First-principles data

| Crystal | Space group | System | Functional | Remark | Result | measured |
|---|---|---|---|---|---|---|
| orthorhombic Ag2CsI3 | Cmcm, orthorhombic | - | HSE06@PBE | - | calculated electronic band gap 3.33 eV | - |
| tetragonal GeN8Si5 | I-4, tetragonal | (001) plane strained biaxially by +1% | DFT (PBEsol) | - | strain energy per atom 2.044 meV atom⁻¹; mean biaxial stress (tension positive) 3.368 GPa | - |
| Pt2AgZn | Pmmm | +2% biaxial strain in the (100) plane, other dimensions held | PET-MAD-S 1.6 (machine-learned potential) | without LO-TO splitting | highest phonon wavenumber at q = 0 (without LO–TO splitting) 171 cm^-1 | - |
| PtV2O6 | Cmmm | - | PBE+U | - | magnetic moment 0.00 μB/atom | - |
| TiSi3Ge4 | P-43m | - | DFT (PBE) | - | formation energy per atom 0.24 eV per atom | - |
| rhombohedral CuHf | R-3m, rhombohedral | - | PET-OMAD-S (machine-learned potential) | - | atomic volume 17.1 Å^3/atom | - |
| monoclinic As2In3Sb | P2/m, monoclinic | - | LDA (VWN) | - | near-Fermi-level density of states (DOS, window half-width ≈ 0.4 eV) 0.526 states/eV per atom | - |
| orthorhombic CoKO2 | Cmme, orthorhombic | - | LDA+U | - | magnetic moment 0.00 μB/atom | - |
| tetragonal SSeZn2 | P-4m2, tetragonal | - | DFT (PBEsol) | - | c13 58.71 GPa; c33 97.80 GPa; c44 42.69 GPa; Poisson's ratio (Voigt–Reuss–Hill average) 0.310; longitudinal wave speed c_L in a polycrystal 4.829 km/s; polycrystalline shear wave velocity 2.535 km/s | - |
| CdSnO2 | P4/nmm | at 4.5 GPa | DFT (PBE) | - | near-Fermi-level density of states (DOS, window half-width ≈ 0.2 eV) 0.199 states/eV per atom | - |
| rhombohedral FeLaO6Sr2 | R-3, rhombohedral | - | DFT (PBE) | - | largest local magnetic moment (spin contribution) 2.351 Bohr magnetons | - |
| tetragonal In2Se | I4/mmm, tetragonal | in the Ag2Se lattice | PBE+D3(BJ) | without LO-TO splitting | highest phonon wavenumber at q = 0 (without LO–TO splitting) 193 cm^-1 | - |
| MoTe4W | - | isolated sheet, biaxial strain ε_∥ = +0.5% | DFT (PBEsol) | - | ionization potential (IP) 4.81 eV | - |
| Na2SeO3 | P321 | +0.75% biaxial strain in the (0001) plane | DFT-LDA | - | m_h* (harmonic average over directions) 7.778 mₑ | - |
| SnSi2Ge3 | Imm2 | -1% uniaxial strain along [010] | DFT (PBEsol) | - | strain energy per atom 0.954 meV atom⁻¹; tension-positive uniaxial stress -1.251 GPa | - |
| orthorhombic BaHfO7Ti2 | Imma, orthorhombic | - | DFT-LDA | - | calculated electronic band gap 2.57 eV | - |
| trigonal Al2BN3 | P3m1, trigonal | pressure: 6 GPa | DFT (PBEsol) | - | cell parameter a 2.913 Å; cell length c 7.153 Å; density 3.374 g/cc; mean nearest-neighbour distance 1.709 Å; shortest bond length from N to its first coordination sphere 1.513 Å; longest N bond length in the first coordination shell 1.870 Å | - |
| rhombohedral B4N3P | R-3m, rhombohedral | - | r²SCAN+D3(BJ) | - | atomic volume 11.1 Å^3/atom | - |
| Sn2Ge5S7 | C2/m | - | WC | - | formation energy per atom -0.38 eV per atom | - |
| orthorhombic HgSeSnTe | Pmm2, orthorhombic | uniaxial [001] strain of -3% | SCAN | - | atomic volume 28.0 Å^3/atom | - |
| GePN3 | Amm2 | - | DFT (r2SCAN) | - | lowest q = 0 optical phonon frequency ν_opt (minus sign if imaginary) -51.11 cm^-1; mean clamped-ion dielectric constant 4.463; long-wavelength index of refraction (isotropic average) 2.113 | - |
| CuPt-ordered AlInP2 | - | - | GFN1-xTB (tight binding) | - | atomic volume 23.8 Å^3/atom | - |
| cubic Ba6FIn2N | Fm-3m, cubic | ε = -3.6% along [001], all other strain components zero | PET-MAD-S 1.6 (machine-learned potential) | - | strain energy per atom 8.719 meV atom⁻¹; tension-positive uniaxial stress -2.386 GPa | - |
| hexagonal La2O3 | P-3m1 | at 3 GPa | DFT (PBEsol) | - | relative volume variation -2.411 % | - |
| tetragonal InRbS2 | I-42d, tetragonal | - | DFT-LDA | - | m_h* (harmonic average over directions) 0.659 mₑ | - |
| tetragonal CrSi2 | I4/mmm, tetragonal | - | DFT (r2SCAN) | - | atomic volume 11.6 Å^3/atom | CrSi2 (P6422): volume 12.02 Å³/atom (diffraction) |
| rhombohedral BiPSiZn | R3m, rhombohedral | pressure: 2 GPa | AM05 | - | atomic volume 23.6 Å^3/atom | - |
| cubic HfO3Pb | - | - | HSEsol | - | calculated min. direct gap 3.424 eV | HfO3Pb (perovskite, Pbam): band gap 3.4 eV (optical measurement) |
| trigonal CrMoN2 | P-3m1, trigonal | ordering with P-3m1 symmetry, 12% of pairs unlike | DFT (r2SCAN) | - | near-Fermi-level density of states (DOS, window half-width ≈ 0.4 eV) 0.567 states/eV per atom | - |
| rhombohedral Mg3O4Zn | R-3m, rhombohedral | uniaxial [11-20] strain of -1% | DFT (r2SCAN) | - | atomic volume 9.3 Å^3/atom | - |
| orthorhombic CoF5PdRb | Imma, orthorhombic | - | DFT (r2SCAN) | - | largest local magnetic moment (spin contribution) 2.620 Bohr magnetons | - |
| trigonal HfN3NbTi | P-3m1, trigonal | uniaxial [0001] strain of +1.5% | DFT (r2SCAN) | - | near-Fermi-level density of states (DOS, window half-width ≈ 0.4 eV) 0.391 states/eV per atom; strain energy per atom 2.192 meV atom⁻¹; tension-positive uniaxial stress 4.386 GPa | - |